formula	space group	case	method	cell volume per atom [Å^3/atom]	measured
hexagonal Sc2Co3Si	P6_3/mmc, no. 194	-	r²SCAN	13	volume = 13.96 Å³/atom (diffraction)
orthorhombic SnPtO4	Cmmm, no. 65	(100) plane strained biaxially by +1.5%	HSE	12	-